First-principles data

With M06-SX, we obtain for Li2ScMnSe4 (P2/m) a calculated VBM–CBM gap of 0.00 eV.
With HISS, we obtain for MgMn2Au3 (P4/mmm, #123) (remark: not the ground state) a mean density of states in a window of roughly ±0.2 eV centred on E_F of 0.274 states/eV per atom, a spin polarization near the Fermi level of -17.49 % and a maximum atom-resolved spin moment of 4.593 μB.
With r²SCAN, we obtain for Ta2O5 (C2/m, #12) (under biaxial strain of +2% in the (100) plane) a longest Ta bond length in the first coordination shell of 2.074 Å and a lattice strain perpendicular to the (100) planes of -1.106 %.
With LDA, we obtain for CsCl-type KH (under biaxial strain of -1.2% in the (001) plane) a strain-induced change in total energy of 0.981 meV atom⁻¹ and a mean in-plane stress σ_∥ (positive = tensile) of -0.789 GPa.
With r²SCAN, we obtain for SrCuIn (C2/m, #12) (in the SrAgIn lattice) a resistivity ρ at 300 K of 62.8 μΩ·cm.
Calculations on LiMgPtSb (F-43m, #216) with PBEsol yield a mean atomic volume of 16.8 Å3/atom.
With r²SCAN, we obtain for Cu2Sb-type MnAlGe (under biaxial strain of -1% in the (110) plane) a calculated VBM–CBM gap of 0.00 eV. Measurements on unstrained MnAlGe (P4/nmm) find a band gap of 0 eV (metallic, no gap).
With r²SCAN, we obtain for ordered ZnGe0.5Si0.5N2 (I-4, #82) (under biaxial strain of -3% in the (001) plane) a lattice strain perpendicular to the (001) planes of 3.289 %.
With PBEsol, we obtain for Zr2VRe (R-3m, #166) an elastic stiffness coefficient c33 of 232.7 GPa, an elastic stiffness coefficient c44 of 64.21 GPa, a maximum zone-centre vibrational frequency of the computational cell of 217.3 cm^-1, a maximum atom-resolved spin moment of 2.074 μB, a Poisson's ratio (Hill) of 0.332 and a polycrystalline longitudinal sound velocity of 4.878 km/s.
With r²SCAN, we obtain for HfCoCuSi2 (I-4m2, #119) (remark: without LO-TO splitting) a highest phonon wavenumber at q = 0 (without LO–TO splitting) of 514 cm^-1.
With RS-DDH, we obtain for Ga3SiCN3 (Pm, #6) a calculated smallest direct gap of 3.971 eV.
Calculations on FeCo3Ni2Zn2N2 (Fmmm, #69) with r2SCAN+rVV10 (remark: doubtful: the cell and its end members may not have kept one structure) yield a ΔH_mix relative to Fe2NiZnN (P4/mmm) and Co2NiZnN (P4/mmm) of -8.265 meV atom⁻¹.